VMn3O8 (Pmmm), (010) biaxial strain, ε = +1.5% by DFT (PBE) (remark: doubtful) => a-axis lattice constant 2.904 Å, b 6.280 Å, cell length c 6.449 Å, density ρ 4.853 g cm⁻³, average distance from each atom to its closest neighbor 1.910 Å, minimum distance from O to its nearest neighbors 1.899 Å
YSc2AlN4 (Cm), (001) biaxial strain, ε = -1% by DFT (PBEsol) => a-axis lattice constant 10.41 Å, b 3.133 Å, cell length c 5.606 Å, density ρ 4.803 g cm⁻³, average distance from each atom to its closest neighbor 2.138 Å, minimum distance from Sc to its nearest neighbors 2.155 Å
MnWSb2 (P-3m1), P = 3 GPa by DFT (PBE) => a-axis lattice constant 3.920 Å, cell length c 5.951 Å, density ρ 10.11 g cm⁻³, average distance from each atom to its closest neighbor 2.687 Å, minimum distance from Sb to its nearest neighbors 2.664 Å, d_max from Sb to its first coordination shell 2.755 Å
ScAl3O6 (P-3m1), (0001) biaxial strain, ε = -1% by DFT (PBEsol) => a-axis lattice constant 3.085 Å, cell length c 11.66 Å, density ρ 3.834 g cm⁻³, average distance from each atom to its closest neighbor 1.887 Å, minimum distance from Al to its nearest neighbors 1.781 Å, d_max from Al to its first coordination shell 2.005 Å
TiTaC2 (R-3m) by DFT (PBEsol) => a-axis lattice constant 3.097 Å, cell length c 15.12 Å, density ρ 10.03 g cm⁻³, average distance from each atom to its closest neighbor 2.181 Å, minimum distance from Ti to its nearest neighbors 2.174 Å, d_max from Ti to its first coordination shell 2.174 Å
VP2O7 (P21), (100) biaxial strain, ε = -1.2% by DFT (PBE) => a-axis lattice constant 4.890 Å, b 8.013 Å, cell length c 6.802 Å, density ρ 2.901 g cm⁻³, average distance from each atom to its closest neighbor 1.571 Å, minimum distance from P to its nearest neighbors 1.518 Å; vs expt.: VP2O7 (P21): a = 4.772, b = 7.871, c = 6.862 Å (powder, diffraction, on the paper's own axes)
tetragonal perovskite PbTiO3 by DFT (PBEsol) => a-axis lattice constant 3.861 Å, density ρ 7.925 g cm⁻³, average distance from each atom to its closest neighbor 1.991 Å, minimum distance from O to its nearest neighbors 1.763 Å, d_max from O to its first coordination shell 1.967 Å; vs expt.: a = 3.902, c = 4.147 Å (tetragonal), density = 7.82 g/cm³ (macedonite, tetragonal, natural mineral)
ordered Sn0.5Ge0.5O2 (Pmn21), (010) biaxial strain, ε = -2% by DFT (PBE) => a-axis lattice constant 3.032 Å, b 9.563 Å, cell length c 4.542 Å, density ρ 6.440 g cm⁻³, average distance from each atom to its closest neighbor 1.958 Å, minimum distance from O to its nearest neighbors 1.916 Å
ordered Mg0.4Zn0.6O (R3m) by DFT (PBEsol) => a-axis lattice constant 3.232 Å, cell length c 39.31 Å, density ρ 4.549 g cm⁻³, average distance from each atom to its closest neighbor 1.970 Å, minimum distance from Zn to its nearest neighbors 1.970 Å, d_max from Zn to its first coordination shell 1.985 Å
Ge5Si3 (P3m1), +1% biaxial strain in the (0001) plane by DFT (PBE) => a-axis lattice constant 4.018 Å, cell length c 13.01 Å, density ρ 4.084 g cm⁻³, average distance from each atom to its closest neighbor 2.433 Å, minimum distance from Si to its nearest neighbors 2.417 Å, d_max from Si to its first coordination shell 2.451 Å
ordered Al0.25Ga0.75As0.5Sb0.5 (P1) by DFT (PBE) => a-axis lattice constant 4.248 Å, b 7.335 Å, cell length c 7.344 Å, density ρ 4.847 g cm⁻³, average distance from each atom to its closest neighbor 2.542 Å
Cs2Sn2Br3I3 (Cmmm) by DFT (PBEsol) => a-axis lattice constant 11.96 Å, b 12.35 Å, cell length c 5.735 Å, density ρ 4.405 g cm⁻³, average distance from each atom to its closest neighbor 3.132 Å, minimum distance from Cs to its nearest neighbors 3.833 Å
rhombohedral perovskite LaAlO3, (0001) biaxial strain, ε = +0.8% by DFT (PBE) => a-axis lattice constant 5.454 Å, cell length c 13.14 Å, density ρ 6.295 g cm⁻³, average distance from each atom to its closest neighbor 2.045 Å, minimum distance from O to its nearest neighbors 1.931 Å, d_max from O to its first coordination shell 1.931 Å; vs expt.: unstrained LaAlO3 (pseudocubic perovskite, R-3c): a = 3.792 Å (single crystal, pseudocubic cell); unstrained LaAlO3 (rhombohedral perovskite, R-3c): density = 6.51 g/cm³
Hf3NbO8 (P-4m2), -1% biaxial strain in the (001) plane by DFT (PBE) => a-axis lattice constant 3.560 Å, cell length c 10.49 Å, density ρ 9.450 g cm⁻³, average distance from each atom to its closest neighbor 2.051 Å, minimum distance from Hf to its nearest neighbors 2.056 Å, d_max from Hf to its first coordination shell 2.057 Å
HfPtSe3Te (P3m1), (0001) biaxial strain, ε = +2% by PBE+D3(BJ) => a-axis lattice constant 3.867 Å, cell length c 11.20 Å, density ρ 8.449 g cm⁻³, average distance from each atom to its closest neighbor 2.647 Å, minimum distance from Te to its nearest neighbors 2.636 Å, d_max from Te to its first coordination shell 2.636 Å
LaGdO3 (P3m1) by DFT (PBEsol) => a-axis lattice constant 3.811 Å, cell length c 5.931 Å, density ρ 7.662 g cm⁻³, average distance from each atom to its closest neighbor 2.335 Å
MnCoGe (P63/mmc) by DFT (PBEsol) => a-axis lattice constant 4.021 Å, cell length c 5.018 Å, density ρ 8.816 g cm⁻³, average distance from each atom to its closest neighbor 2.384 Å; vs expt.: a = 4.087, c = 5.316 Å (hexagonal Ni2In-type, X-ray diffraction)
B1 VC by DFT (PBEsol) => a-axis lattice constant 4.119 Å, density ρ 5.982 g cm⁻³, average distance from each atom to its closest neighbor 2.060 Å; vs expt.: a = 4.15 Å (NaCl type), density = 5.77 g/cm³ (specific gravity)
RePtS2Te2 (Imm2), (100) biaxial strain, ε = -1% by DFT (PBEsol) => a-axis lattice constant 6.928 Å, b 7.520 Å, cell length c 10.46 Å, density ρ 8.538 g cm⁻³, average distance from each atom to its closest neighbor 2.455 Å, minimum distance from Re to its nearest neighbors 2.321 Å
TlInGeCl3I3 (R3m), (0001) biaxial strain, ε = -3% by rev-vdW-DF2 => a-axis lattice constant 7.367 Å, cell length c 17.74 Å, density ρ 5.250 g cm⁻³, average distance from each atom to its closest neighbor 2.722 Å, minimum distance from Ge to its nearest neighbors 2.334 Å, d_max from Ge to its first coordination shell 2.334 Å
layered perovskite Sr2RuO4 (I4/mmm), (001) biaxial strain, ε = -0.75% by DFT (PBEsol) => a-axis lattice constant 3.804 Å, cell length c 12.77 Å, density ρ 6.114 g cm⁻³, average distance from each atom to its closest neighbor 2.100 Å, minimum distance from Ru to its nearest neighbors 1.902 Å, d_max from Ru to its first coordination shell 2.072 Å; vs expt.: unstrained Sr2RuO4 (K2NiF4 type, I4/mmm): a = 3.87, c = 12.74 Å, density = 5.911 g/cm³
Cs2SiF6 (Fm-3m), +2% uniaxial strain along [111] by DFT (PBEsol) => a-axis lattice constant 8.874 Å, density ρ 3.879 g cm⁻³, average distance from each atom to its closest neighbor 2.030 Å, minimum distance from F to its nearest neighbors 1.708 Å, d_max from F to its first coordination shell 1.708 Å, mean lateral strain ε_lat -0.622 %; vs expt.: unstrained Cs2SiF6 (K2PtCl6 type, Fm-3m): a = 8.87 Å
ordered LiTa0.5Nb0.5O3 (R-3), +0.5% axial strain in the [11-20] direction by DFT (PBEsol) => a-axis lattice constant 5.171 Å, cell length c 13.70 Å, density ρ 6.008 g cm⁻³, average distance from each atom to its closest neighbor 1.983 Å, minimum distance from O to its nearest neighbors 1.978 Å, d_max from O to its first coordination shell 2.001 Å
GeBiSbSe4 (I-4m2) by DFT (PBE) => a-axis lattice constant 5.807 Å, cell length c 11.39 Å, density ρ 6.221 g cm⁻³, average distance from each atom to its closest neighbor 2.865 Å